First-principles data

When Al_{Sc} in LuScO3 (P3m1, no. 156) (site fraction 1/6) is calculated with LDA, the ΔE_sub is 1.99 eV. When the (11-20) surface of wurtzite AgBr (P63mc) (13.1 Å film) is calculated with LDA, the surface formation energy is 0.09 J/m2. When TiSnSe4O12 (P-1) is calculated with PBE, the orientationally averaged effective hole mass (harmonic average) is 2.346 m0. When the (10-10) face of ordered Sc0.5Al0.5N (R-3m, no. 166) (5.3 Å thick layer) is calculated with r2SCAN, the CBM depth below vacuum is 3.64 eV. When the (11-20) surface of HfNbN2 (P-6m2) (6.1 Å film) is calculated with PBE, the surface formation energy is 2.28 J/m2. When WMoS2Se2 (Cm) is calculated with r2SCAN+rVV10, the CBM effective mass is 0.58 m0. When the (11-20) face of ordered Ga0.4Al0.6P0.8As0.2 (R3m, no. 160) (5.9 Å thick layer) is calculated with PET-OMat-S (machine-learned potential), the surface formation energy is 0.82 J/m2. We ran PBEsol on Al_{Si} in ordered Ge0.875Si0.125 (Pmn21, no. 31) (site fraction 1/4) and found that its calculated energy gap between occupied and unoccupied states is 0.000 eV. We ran r2SCAN+rVV10 on a sheet of BiSbSTe2 (R3m) (2 layers) and found that its CBM effective mass is 0.10 m0. When the (100) face of ZrO2 (Pca21, no. 29) (5.3 Å thick layer) is calculated with r2SCAN0, the valence band maximum below the vacuum level is 9.05 eV. We ran HSE06 on a freestanding sheet of GeP (C2/m, no. 12) (1L) (remark: doubtful: the result may owe much to the strain of another method's geometry) and found that its calculated lowest direct bandgap is 2.275 eV. Experiment gives bulk GeP (C2/m) a band gap of 0.9 eV. When the (110) face of PtPd (I41/amd, no. 141) (8.4 Å thick layer) is calculated with rev-vdW-DF2, the calculated Eg is 0.00 eV. We ran MACE-MPA-0 (machine-learned potential) on Na2K2H3Cl (I4/mmm, no. 139) and found that its E_f is -0.60 eV atom⁻¹. We ran PBE on Rb_{i}⁰ in ordered Cs0.5Rb0.5Cl0.75Br0.25 (Pmm2, no. 25) (biaxially strained by +0.8% in the (100) plane (tetragonal {110}), cell of 32 atoms) (remark: doubtful: the moment doesn't fit the electron count, so bands are partly filled on this k-mesh) and found that its total spin moment per cell is 0.750 μ_B and its largest on-site spin moment is 0.038 μ_B. When Ca substituting for Li in NaLiAg2Cl4 (Pmm2) (1 in 4) is calculated with PET-MAD-S 1.6 (machine-learned potential), the ΔE_sub is -1.47 eV. When the (111) face of Zr (Fm-3m, no. 225) (7.7 Å thick layer) is calculated with MEAM (force field), the surface formation energy is 2.06 J/m2. When Zr (α (hcp), P63/mmc) is measured, the mean surface energy is 1.9 J/m². We ran PBE on ScInN2 (P3m1) (under +3.6% of biaxial strain in the (0001) plane) (remark: doubtful) and found that its c is 5.215 Å. We ran PET-OMat-S (machine-learned potential) on the (11-20) face of ordered NiP0.5As0.5 (P-6m2, no. 187) (8.7 Å thick layer) and found that its surface formation energy is 1.02 J/m2. We ran PBE+D3(BJ) on a sheet of MoSSe (Cm) (1 layer) and found that its average nearest-neighbor distance is 2.442 Å, its thickness between the outermost atoms is 3.385 Å, its unit-cell edge length a is 3.217 Å and its length of lattice vector b is 5.565 Å. We ran PET-OMAD-S (machine-learned potential) on the (11-20) face of TaWC (P3m1, no. 156) (7.7 Å thick layer) and found that its surface formation energy is 3.60 J/m2. When Na_{Ba} in Ba2H3NO6 (P-62m, no. 189) (site fraction 1/4) is calculated with HSE06, the calculated energy gap between occupied and unoccupied states is 0.000 eV, the total spin moment per cell is 1 μ_B and the largest on-site spin moment is 0.180 μ_B. When ZrSnS2Se2 (Pm, no. 6) is calculated with MACE-MPA-0+D3(BJ) (machine-learned potential), the volume is 23.5 Å3/atom. When ilmenite CdSnO3 (R-3) is calculated with MACE-MPA-0 (machine-learned potential), the volume is 13.5 Å3/atom. We ran PET-OMAD-S+D3(BJ) (machine-learned potential) on a freestanding sheet of MoSeTe (Cm, no. 8) (3-layer slab) and found that its cleavage energy Ecl is 0.90 J/m2.